DFT results

Q: What does DFT-HSE06 give for W2Se3Te (P3m1)?
A: The computed bandgap is 1.27 eV.

Task: estimate the vdW-DF-cx result for cubic BiCuLi (F4̄3m).
Answer: ΔH_f 0.11 eV atom⁻¹

Task: estimate the DFT-PBEsol result for hexagonal SrKCO₃F (P6̄m2) (uniaxially strained by +1.5% along [0001]).
Answer: atomic volume 16.1 Å³ per atom
In experiments on unstrained SrKCO3F (P-6m2), the volume is 16.07 Å³/atom (293 K, diffraction).

Task: estimate the MACE-MPA-0 (machine-learned potential) result for rhombohedral Nb₂TaVN₄ (R3̄m).
Answer: bulk modulus K 279 GPa

Task: estimate the PET-OMat-S (machine-learned potential) result for monoclinic Sn₂NiCu₃Ag₂ (Pm) (-3% isotropic strain within the (100) plane).
Answer: elastic strain energy 8.373 meV per atom and average of the two in-plane principal stresses (tension taken as positive) -2.836 GPa

Q: What does optB88-vdW give for cubic MnAs (F4̄3m)?
A: The ΔH_f is 0.21 eV atom⁻¹.
As measured, MnAs (kaneite, P63/mmc) has a formation enthalpy of -57.3 kJ/mol, or -0.297 eV/atom (single crystal, 298.15 K).

Task: estimate the DFT-PBE result for RbCuMnN2 (P-4m2).
Answer: atomic volume 16.7 Å³ per atom

Task: estimate the DFT-r2SCAN result for orthorhombic Al₆Cu₃IrRu₄ (Amm2) (+1.5% isotropic strain within the (001) plane).
Answer: longest Al–neighbour distance in the first coordination sphere 3.198 Å and strain along the (001) plane normal -1.133 %

Task: estimate the PBE+D3(BJ) result for cubic BP (Fm3̄m).
Answer: computed bandgap 0.00 eV
Measurements on BP (F-43m) find a band gap of 2.0 eV (300 K).

Task: estimate the PBE+D3(BJ) result for t-Te (+2% isotropic strain within the (0001) plane) (remark: doubtful).
Answer: average nearest-neighbour interatomic distance 2.926 Å, min. Te–1NN distance 2.926 Å and longest Te–neighbour distance in the first coordination sphere 2.926 Å

Q: What does DFT-r2SCAN give for rhombohedral ordered Sr₀.₅Ca₀.₅O (R3̄m) (uniaxially strained by +2.4% along [0001])?
A: The computed bandgap is 3.88 eV.

Task: estimate the PW91 result for tetragonal BScN₂ (P4̄m2).
Answer: conduction-band effective mass 0.67 m_e